{"compound": "TbPdZn", "space_group": "P-62m", "method": "r²SCAN", "shear modulus [GPa]": 26.9, "Young's modulus [GPa]": 74.0, "Poisson ratio": 0.37, "density [g/cm³]": 9.40, "hydrostatic bulk modulus [GPa]": 96.9, "universal anisotropy index": 0.23}
{"compound": "RhPt2Bi4", "space_group": "C2/m", "method": "r²SCAN", "shear modulus [GPa]": 34.5, "Young's modulus [GPa]": 91.6, "Poisson ratio": 0.33, "density [g/cm³]": 13, "hydrostatic bulk modulus [GPa]": 87.9, "universal anisotropy index": 0.68}
{"compound": "Ag4La3Si2", "space_group": "C2/m, #12", "method": "r²SCAN", "shear modulus [GPa]": 32.9, "Young's modulus [GPa]": 85.9, "Poisson ratio": 0.31, "density [g/cm³]": 6.91, "hydrostatic bulk modulus [GPa]": 70.7, "universal anisotropy index": 0.28}
{"compound": "Nb2O2F3", "space_group": "C2/c", "method": "r²SCAN", "shear modulus [GPa]": 54.7, "Young's modulus [GPa]": 140, "Poisson ratio": 0.28, "density [g/cm³]": 5.05, "hydrostatic bulk modulus [GPa]": 102, "universal anisotropy index": 3.0}
{"compound": "B6Cr2Th", "space_group": "Immm, #71", "method": "r²SCAN", "shear modulus [GPa]": 223, "Young's modulus [GPa]": 517, "Poisson ratio": 0.16, "density [g/cm³]": 7.84, "hydrostatic bulk modulus [GPa]": 254, "universal anisotropy index": 0.09}
{"compound": "wakefieldite (yttrium orthovanadate)", "method": "r²SCAN", "shear modulus [GPa]": 52.8, "Young's modulus [GPa]": 141, "Poisson ratio": 0.33, "density [g/cm³]": 4.24, "hydrostatic bulk modulus [GPa]": 137, "universal anisotropy index": 2.5, "lab value": "Young's modulus = 133 GPa, density = 4.22 g/cm³ (298 K), bulk modulus = 130 GPa (powder, high-pressure X-ray diffraction in nitrogen); YVO4 (I41/amd): Poisson's ratio = 0.33 (single crystal, Nd-doped)"}
{"compound": "CuLaPdZn", "space_group": "R3m, #160", "method": "r²SCAN", "shear modulus [GPa]": 28.0, "Young's modulus [GPa]": 75.2, "Poisson ratio": 0.34, "density [g/cm³]": 7.75, "hydrostatic bulk modulus [GPa]": 79.6, "universal anisotropy index": 0.36}
{"compound": "Co5Ti4Y", "space_group": "P4/mmm, #123", "method": "r²SCAN", "shear modulus [GPa]": 76.7, "Young's modulus [GPa]": 194, "Poisson ratio": 0.27, "density [g/cm³]": 6.64, "hydrostatic bulk modulus [GPa]": 138, "universal anisotropy index": 0.02}